MACE-MPA-0 (machine-learned potential) run on lanthanum arsenate [I4_1/amd, #141] finished: elastic constant C44 = 39.57 GPa, ν_H = 0.354, polycrystalline P-wave velocity = 5.619 km/s, shear sound speed (polycrystalline) = 2.671 km/s, Debye temperature derived from elastic moduli = 359.5 K
GGA-PBE run on (001)-oriented Al4Ni3 surface [C2/m, #12], 9.1 Å film finished: workfunction = 4.44 eV
HSE06 hybrid DFT run on AlGa2As3 [Cm, #8], S incorporated on the As sublattice (site 5 of 6), 8.33% S (remark: doubtful) finished: net magnetic moment of the simulation cell (spin only) = 0.000 μ_B, largest local magnetic moment (spin contribution) = 0.000 μ_B
GGA-PBEsol run on AlB3N4, two-dimensional crystal finished: average two-dimensional elastic modulus E_2D = 183.3 N/m
GGA-PBE run on (100)-oriented Ta2Se surface [P4/nmm, #129], 5.0 Å film finished: density of states within about 0.2 eV of the Fermi energy = 0.691 states/eV per atom
PW91 run on demicheleite-(I) (bismuth sulfide iodide) [Pnma, #62], (010) surface plane, 4.2 Å film finished: calculated minimum direct band gap = 2.294 eV [observed: bulk BiSI (Pnma): smallest direct gap 1.63 eV (room-temperature photoluminescence peak)]
GGA-PBE run on TiZrHfGeO8 [I-4, #82] finished: bulk modulus = 202 GPa
GGA-PBE run on (110)-oriented rock-salt magnesia surface, 18.0 Å film finished: E_vac − E_VBM = 4.67 eV [observed: MgO (Fm-3m): ionisation energy 6.7 eV (MIES)]
PBEsol+D3(BJ) run on Sb2Ge3O9 [P63/m], sheet, 1 layer finished: E_vac − E_VBM = 6.39 eV
PBE+D3 run on (010)-oriented ordered Cd0.25Hg0.25Zn0.5S surface [Cm, #8], 7.9 Å film (remark: doubtful: it includes the strain energy of another functional's geometry) finished: γ_surf = 0.45 J/m^2
DFT-LDA run on SnGeO4, (100) film, about 10 Å thick ({110} on the underlying tetragonal axes), with Te for the outermost O (remark: doubtful) finished: density of states within about 0.2 eV of the Fermi energy = 0.124 states/eV per atom
GGA-PBEsol run on (010)-oriented PtIrGeSi surface [Pmc2_1, #26], 12.2 Å film finished: γ_surf = 2.14 J/m^2
HSE06@PBE run on Ga2PAs [P3m1], (11-20) surface, 5.9 Å film finished: E_vac − E_VBM = 5.84 eV
DFT-LDA run on Se2SiO6 [P2_1/c, #14] finished: shear sound speed (polycrystalline) = 2.949 km/s, Debye temperature derived from elastic moduli = 420.1 K
HSE03 run on ordered MgGa0.5Al1.5O4 [R-3m, #166] finished: calculated widest band gap in the vicinity of the Fermi level = 6.116 eV, calculated occupied-unoccupied gap = 6.116 eV
GGA-PBEsol run on TiZr [Pmmn], (100) surface, 7.6 Å film finished: density of states within about 0.2 eV of the Fermi energy = 1.332 states/eV per atom
PET-OMat-S (machine-learned potential) run on (11-20)-oriented MoHfN2 surface [P-6m2, #187], 9.0 Å film finished: γ_surf = 1.37 J/m^2
rev-vdW-DF2 run on ordered W0.5Mo0.5Se1.5Te0.5 [P3m1, #156], Ta incorporated on the W sublattice, 1 in 4 finished: lattice parameter a = 3.384 Å, cell parameter along the c axis = 13.18 Å, average distance from the dopant site to its 6 nearest neighbors = 2.663 Å, relative change in volume per atom = 0.592 %
rSCAN run on Si2CGe [R3m, #160] finished: density of states within about 0.4 eV of the Fermi energy = 0.204 states/eV per atom
PET-OMat-S (machine-learned potential) run on Zn2Cd4S3Se3 [P3m1, #156], neutral Se vacancy (next to 1 Cd and 3 Zn), 36-atom cell, from the pure elements finished: E_f = 3.00 eV
PBEsol+D3 run on (110)-oriented ordered In0.8Al0.2N surface [C2/m, #12], 12.1 Å film finished: workfunction = 4.73 eV
optB86b-vdW run on (11-20)-oriented ordered SnS0.5Se0.5 surface [R-3m, #166], 8.3 Å film finished: calculated minimum direct band gap = 0.843 eV
DFT-LDA run on ZrCaSi2, (010)-oriented film, about 8 Å thick (on the ordered crystal's own axes) finished: workfunction = 3.82 eV
GGA-PBE run on Al2Sc2YN5 [C2/m, #12], neutral Sc vacancy, 30-atom cell (remark: doubtful) finished: net magnetic moment of the simulation cell (spin only) = 1.013 μ_B
HSE06@PBE run on ordered Mg0.5Zn0.5O [R-3m, #166] finished: calculated widest band gap in the vicinity of the Fermi level = 4.468 eV, calculated occupied-unoccupied gap = 4.468 eV [observed: Mg0.5Zn0.5O (alloy): band gap 4.5 eV (film)]
SCAN run on CaMgH4 [P21/m], (100) surface, 17.3 Å film finished: CBM depth below vacuum = 3.22 eV
DFT-LDA run on (001)-oriented rock-salt niobium(IV) carbide surface [Fm-3m, #225], 6.7 Å film (remark: doubtful: it includes the strain energy of another functional's geometry) finished: γ_surf = 1.89 J/m^2 [observed: NbC (Fm-3m): mean surface energy 2.35 J/m²]
r²SCAN+D3(BJ) run on GaB5As6 [Cm, #8], Si incorporated on the As sublattice (site 5 of 6), 1 in 18 finished: calculated widest band gap in the vicinity of the Fermi level = 0.478 eV, calculated occupied-unoccupied gap = 0.000 eV
PET-OMat-S (machine-learned potential) run on (010)-oriented Nb2TaN3 surface [Amm2, #38], 4.4 Å film finished: γ_surf = 2.64 J/m^2
SevenNet-l3i5 (machine-learned potential) run on Al2GaSrAs [P3m1, #156] finished: formation energy from the elements = -0.44 eV atom⁻¹
SevenNet-l3i5 (machine-learned potential) run on Zn3STe2 [I-4m2, #119] finished: lowest zone-center optical phonon frequency (negative if imaginary) = 50.89 1/cm
MS2 run on CSi3 [R3m, #160], neutral Si vacancy (next to 3 C), 28-atom cell, Si-rich (remark: doubtful: it includes the strain energy of another functional's geometry) finished: E_f = -1.87 eV